Al4Gd3SmO12 (#6); PBE+U; lattice constant a 5.296 Å; lattice constant b 7.521 Å; lattice constant c 5.371 Å; β of the conventional cell 90.10 °
BaSrHfZrO6 (R-3m); PBEsol; lattice constant a 5.861 Å; lattice constant c 28.72 Å; density 6.888 g/cm³; mean distance to the nearest neighbour 2.240 Å; shortest distance from O to its first shell of neighbours 2.063 Å; longest distance from O to its first shell of neighbours 2.082 Å
GeAs2S2Te2 (#44), under 3 GPa pressure; r2SCAN; lattice constant a 5.346 Å; lattice constant b 5.608 Å; lattice constant c 11.04 Å; density 5.435 g/cm³; mean distance to the nearest neighbour 2.424 Å; shortest distance from Ge to its first shell of neighbours 2.226 Å
RhPd6Ni2Cu19 (P4mm); PBE; lattice constant a 3.712 Å; lattice constant c 25.96 Å
Ge2Sb2S5 (#8), -1% isotropic strain within the (001) plane; r2SCAN; lattice constant a 12.16 Å; lattice constant b 5.422 Å; lattice constant c 8.574 Å; density 4.290 g/cm³; mean distance to the nearest neighbour 2.490 Å; shortest distance from S to its first shell of neighbours 2.392 Å
GeBiSb3Te7 (#156), +0.5% isotropic strain within the (0001) plane; rev-vdW-DF2; lattice constant a 4.347 Å; lattice constant c 23.61 Å; density 6.621 g/cm³; mean distance to the nearest neighbour 3.049 Å; shortest distance from Sb to its first shell of neighbours 3.032 Å; longest distance from Sb to its first shell of neighbours 3.202 Å
arsenic selenide (As2Se3), nanosheet, +1.2% uniaxial strain along the shortest lattice vector; LDA; lattice constant a 3.732 Å; lattice constant b 9.197 Å; mean distance to the nearest neighbour 2.505 Å; height between the outermost atoms 5.628 Å; shortest distance from Se to its first shell of neighbours 2.421 Å; longest distance from Se to its first shell of neighbours 2.974 Å
MoP (P-6m2); PBEsol; lattice constant a 3.210 Å; lattice constant c 3.175 Å; density 7.441 g/cm³; mean distance to the nearest neighbour 2.440 Å; shortest distance from Mo to its first shell of neighbours 2.440 Å; longest distance from Mo to its first shell of neighbours 2.440 Å [observed: a = 3.223, c = 3.191 Å (diffraction), density 7.34 g/cm³]
SrTiNi2Bi2 (R3m), -1.6% biaxial strain in the (0001) plane; PBEsol; lattice constant a 4.301 Å; lattice constant c 24.37 Å; density 8.560 g/cm³; mean distance to the nearest neighbour 2.576 Å; shortest distance from Ti to its first shell of neighbours 2.320 Å; longest distance from Ti to its first shell of neighbours 2.320 Å
W3S4Se2, nanosheet; PBEsol; lattice constant a 3.187 Å; lattice constant b 16.54 Å; mean distance to the nearest neighbour 2.425 Å; height between the outermost atoms 3.303 Å; shortest distance from S to its first shell of neighbours 2.390 Å; longest distance from S to its first shell of neighbours 2.408 Å
CuBa2HgO4 (#123); PBEsol; lattice constant a 3.875 Å; lattice constant c 9.577 Å; density 6.960 g/cm³; mean distance to the nearest neighbour 2.146 Å [observed: a = 3.875, c = 9.51 Å (Hg-1201)]
MnAgCaF6 (#15); PBE+U; lattice constant a 5.809 Å; lattice constant b 9.735 Å; lattice constant c 9.577 Å; β of the conventional cell 92.70 °
51R-silicon carbide, +1.6% isotropic strain within the (0001) plane; PBE; lattice constant a 3.144 Å; lattice constant c 128.7 Å; density 3.082 g/cm³; mean distance to the nearest neighbour 1.903 Å; shortest distance from Si to its first shell of neighbours 1.900 Å; longest distance from Si to its first shell of neighbours 1.920 Å [observed: unstrained SiC (51R, R3m): a = 3.08, c = 129 Å, density 3.218 g/cm³ (300 K)]
Ni4Pd3 (#166), without spin polarization; PBE; lattice constant a 2.661 Å; lattice constant c 44.29 Å; density 10.16 g/cm³; mean distance to the nearest neighbour 2.529 Å
scheelite hafnium germanate, +1.5% isotropic strain within the (001) plane; PBEsol; lattice constant a 4.915 Å; lattice constant c 10.31 Å; density 8.399 g/cm³; mean distance to the nearest neighbour 1.851 Å; shortest distance from Ge to its first shell of neighbours 1.792 Å; longest distance from Ge to its first shell of neighbours 1.792 Å [observed: unstrained HfGeO4 (scheelite, I41/a): a = 4.849 Å (X-ray diffraction)]
copper indium diselenide (CuInSe2) (#160); PBEsol; lattice constant a 4.075 Å; lattice constant c 20.00 Å; density 5.825 g/cm³; mean distance to the nearest neighbour 2.448 Å; shortest distance from Cu to its first shell of neighbours 2.386 Å; longest distance from Cu to its first shell of neighbours 2.484 Å [observed: CuInSe2 (chalcopyrite, I-42d): density 5.89 g/cm³]